Formula, Space group, Case, lab value, Method, Remark, Result
BiLi2SbS4, P2/m, -, -, LDA, doubtful: it includes the strain energy of another functional's geometry, formation energy from the elements -0.81 eV per atom
CuNa2AsS4, I-42m, cell parameters taken from Na2CuSbS4, -, HSEsol, -, calculated min. direct gap 1.951 eV
Al4Ga2P3As3, P3m1, -, -, r2SCAN, -, hole conductivity effective mass (directional harmonic mean) 0.341 m₀
B20 RuGe, P2_13, uniaxial strain ε = +2% along [111], -, PET-OMat-S (machine-learned potential), without LO-TO splitting, maximum zone-center phonon frequency (no LO-TO splitting) 287 1/cm
MgZnO2, I41/amd, -1.6% uniaxial strain along [001], "MgZnO2 (alloy, P63mc): band gap 4.5 eV (film)", MGGAC, -, calculated min. direct gap 4.278 eV
beta-Ge3N4, P6_3/m, (10-10) in-plane biaxial strain of -2%, -, PBEsol, -, calculated min. direct gap 2.231 eV
YTlSe2, P63/mmc, -2% biaxial strain in the (0001) plane, -, WC, -, calculated min. direct gap 2.215 eV
LuGe2TaO8, I-4, -, -, B3LYP, -, calculated min. direct gap 5.487 eV
fergusonite NbLuO4, -, -, -, MACE-MPA-0+D3(BJ) (machine-learned potential), -, atomic volume 11.9 Å³/atom
AuCaBa2, Amm2, -, -, HSE06, -, formation energy from the elements -0.32 eV per atom
TaN, P-62m, at a pressure of 8 GPa, -, optB86b-vdW, -, average DOS within approximately ±0.2 eV of the Fermi level 0.094 states/eV per atom
Ga2BaO4, P2_1, cell parameters taken from SrGa2O4, -, r2SCAN, -, mean NN distance 1.923 Å; mean first-shell distance ⟨R⟩ for the Ba site 2.686 Å